HSE06 run on RbSc(SeO3)2 [P63mc], on the r2SCAN structure finished: calculated band gap = 5.92 eV [measured: optical gap = 4.9 eV (298 K, UV-vis diffuse reflectance)]